Calculated properties

NaIrS₂ (space group R3̄m) was studied in r2SCAN, where its cell volume per atom equals 21.6 A^3/atom. orthorhombic SiS₂ (-0.5% uniaxial deformation along [100]) was studied in PET-OMat-S+D3(BJ) (machine-learned potential), where its cell volume per atom equals 23.7 A^3/atom. Experiment gives unstrained SiS2 (Ibam) a volume of 24.96 Å³/atom (diffraction). Ni3Sn4 (space group C2/m) was studied in LDA, where its cell volume per atom equals 16.9 A^3/atom. In the lab, Ni3Sn4 (C2/m) shows a volume of 17.86 Å³/atom (diffraction). Within HSE06, ordered Ta₀.₅Nb₀.₅P (space group Pmm2) is found to have a cell volume per atom of 15.6 A^3/atom. Within r2SCAN+D3(BJ)+SOC, Sr₂N₂F (space group C2/c) is found to have a cell volume per atom of 17.5 A^3/atom. Nb₂Ru (space group I4/mcm) was studied in MACE-MPA-0 (machine-learned potential), where its cell volume per atom equals 17.2 A^3/atom. Within MS-PBEl, Ni₂B (space group I4/mcm) (under an applied pressure of 6 GPa) is found to have a cell volume per atom of 8.4 A^3/atom. In the lab, Ni2B (I4/mcm) at ambient pressure shows a volume of 8.82 Å³/atom (diffraction). Within HSE06, ZnLi₃ (space group Pm3̄m) is found to have a cell volume per atom of 17.0 A^3/atom. Zr₂GaSb₃ (space group P4̄m2) was studied in SevenNet-0 (machine-learned potential), where its cell volume per atom equals 22.8 A^3/atom. CuC2N3 (space group Cmcm) was studied in rVV10, where its cell volume per atom equals 13.4 A^3/atom. NbAuAl₂ (space group P4/mmm) ((100)-plane biaxial strain: -2%) was studied in PBEsol, where its cell volume per atom equals 15.6 A^3/atom. CaSc₂ZrO₆ (space group R3) was studied in r2SCAN, where its cell volume per atom equals 12.5 A^3/atom. BaLa₂TiO₆ (space group C2/m) was studied in MACE-MPA-0+D3(BJ) (machine-learned potential), where its cell volume per atom equals 15.6 A^3/atom. Within EAM (force field), PtNiCuAl2 (space group Cm) is found to have a cell volume per atom of 14.6 A^3/atom. Within MS-B86bl, Zn₂SnSiP₄ (space group I4̄) is found to have a cell volume per atom of 21.0 A^3/atom. Within HSE06, NiB (space group Cmcm) (-1.5% uniaxial deformation along [010]) is found to have a cell volume per atom of 7.8 A^3/atom. In experiments on unstrained NiB (Cmcm), the volume is 8.02 Å³/atom (diffraction). Eu₂Pd₃ (space group Immm) was studied in PBEsol, where its cell volume per atom equals 21.2 A^3/atom. Within MACE-MPA-0 (machine-learned potential), RuCu3Al4 (space group P4/mmm) is found to have a cell volume per atom of 13.3 A^3/atom. Within HSE06, SrMg₂As₂ (space group I4/mmm) is found to have a cell volume per atom of 24.3 A^3/atom. Within LDA, IBrCl2 (space group P-1) (at 4 GPa) is found to have a cell volume per atom of 24.5 A^3/atom. Within LDA, MgTaIr2 (space group Pmmm) is found to have a cell volume per atom of 14.9 A^3/atom. Within PBEsol, Cr₂MoVN₄ (space group P3m1) ((0001)-plane biaxial strain: +1.6%) is found to have a cell volume per atom of 8.7 A^3/atom. Within r2SCAN-L, Ti₂Sn₃C₅ (space group P3m1) is found to have a cell volume per atom of 14.8 A^3/atom. Within BEEF-vdW, Co₃RuAl₂ (space group P4mm) is found to have a cell volume per atom of 12.3 A^3/atom. Within r2SCAN+rVV10, Ti₂ZnNi₃Al₂ (space group P4̄m2) is found to have a cell volume per atom of 12.9 A^3/atom. LaTiIr₂Ga (space group I4̄m2) was studied in vdW-DF-cx, where its cell volume per atom equals 19.1 A^3/atom. SrCa₂NSb (space group P4/mmm) was studied in GAM, where its cell volume per atom equals 25.9 A^3/atom. Within r2SCAN, B₄NAs₂Bi (space group I4̄) is found to have a cell volume per atom of 12.8 A^3/atom. Within PBEsol+D4, CsCl2 (space group I4/mmm) is found to have a cell volume per atom of 36.1 A^3/atom. Within r2SCAN+rVV10, Y₃Ru₂Pt (space group P4/mmm) is found to have a cell volume per atom of 19.8 A^3/atom. Ge₂SnS₂Se (space group P3m1) was studied in PET-OMat-S (machine-learned potential), where its cell volume per atom equals 23.5 A^3/atom. Within HISS+SOC, AuInSn (space group Pmn2₁) is found to have a cell volume per atom of 23.9 A^3/atom.